DFT results

MnMgRbCl6 [C2, monoclinic] | r²SCAN | volume: 28.8 Å³ per atom
Ni2CuAl2 [R3m] | PET-OMat-S (machine-learned potential) | volume: 12.5 Å³ per atom
monoclinic vanadium(IV) telluride | rev-vdW-DF2 | volume: 24.2 Å³ per atom
Pb2MgGeSe4 [Pmm2] | PBEsol | volume: 24.8 Å³ per atom
Ni2Nb [P63/mmc, hexagonal] | SevenNet-0 (machine-learned potential) | volume: 13.0 Å³ per atom
Hg2Cd4SeSTe4 [C222, orthorhombic] | LDA | volume: 30.7 Å³ per atom
Sr4PoS3 [Pm-3m, cubic] | HSE06 | volume: 30.9 Å³ per atom
AuY5Te4 [I4/m, tetragonal] | PET-OMAD-S (machine-learned potential) | volume: 27.5 Å³ per atom
CrCa3N3 [Cmcm, orthorhombic] | r²SCAN | volume: 15.4 Å³ per atom [experiment: volume = 15.72 Å³/atom (diffraction)]
Heusler InAu2Ho | PBEsol | volume: 20.5 Å³ per atom [experiment: volume = 20.27 Å³/atom (diffraction)]
Mg3Te2Se [Immm, orthorhombic] | vdW-DF-cx | volume: 24.7 Å³ per atom
Na2ScSbSe2S2 [P2/m] | PBEsol | volume: 22.5 Å³ per atom
HfPt3Pd4 [Immm] | PBEsol | volume: 15.2 Å³ per atom
distrontium stannate [Fddd, orthorhombic] | rigid-ion Morse (force field) | volume: 18.3 Å³ per atom
NiCo2TaSi5 [P3m1, trigonal] | PET-OMat-S (machine-learned potential) | volume: 13.7 Å³ per atom
AlTaTi [P63/mmc, hexagonal] | PBEsol | volume: 16.3 Å³ per atom
CuYSrSTe2 [Cmcm, orthorhombic] | r²SCAN | volume: 26.6 Å³ per atom
Sn3GaIn2Ag2 [C222, orthorhombic] | HSE06 (remark: doubtful: it relaxed to a cell whose proportions differ from the given one's by over 8%) | volume: 23.5 Å³ per atom
Y5Ag [P4/mmm] | PBEsol | volume: 28.4 Å³ per atom
Hf3UN4 [Pm-3m] | r²SCAN | volume: 12.2 Å³ per atom
CdNa2GeO4 [I-4, tetragonal] | PBEsol | volume: 14.5 Å³ per atom
YTeBr [Pmmn, orthorhombic] | MACE-MPA-0+D3(BJ) (machine-learned potential) | volume: 34.5 Å³ per atom
AlPd5Mg2 [Pbam, orthorhombic] | PET-OMat-S (machine-learned potential) | volume: 15.3 Å³ per atom
PtSnO4 [I41md, tetragonal] | HSE06 | volume: 11.4 Å³ per atom
AuLiBr2 [R-3m, rhombohedral] | PET-OMat-S (machine-learned potential) | volume: 28.1 Å³ per atom
Fe [Fm-3m] | MEAM (force field) | volume: 11.8 Å³ per atom [experiment: volume = 11.58 Å³/atom (diffraction)]
Ti2CdCaBa2Se8 [Pm, monoclinic] | PET-OMat-S+D3(BJ) (machine-learned potential) | volume: 27.7 Å³ per atom
AlZnAsS [Cm, monoclinic] | LDA | volume: 20.4 Å³ per atom
TiLi2N2 [P-3m1, trigonal] | GAM | volume: 9.2 Å³ per atom
Zn2HgSSe2 [I-4m2, tetragonal] | HSE06 | volume: 23.9 Å³ per atom
Pt2CoCr [I4/mmm, tetragonal] | SevenNet-0 (machine-learned potential) (remark: not the ground state) | volume: 13.8 Å³ per atom [experiment: Pt2CoCr (P4/mmm): volume = 13.66 Å³/atom (diffraction)]
Ti5In [Amm2] | PBEsol | volume: 17.3 Å³ per atom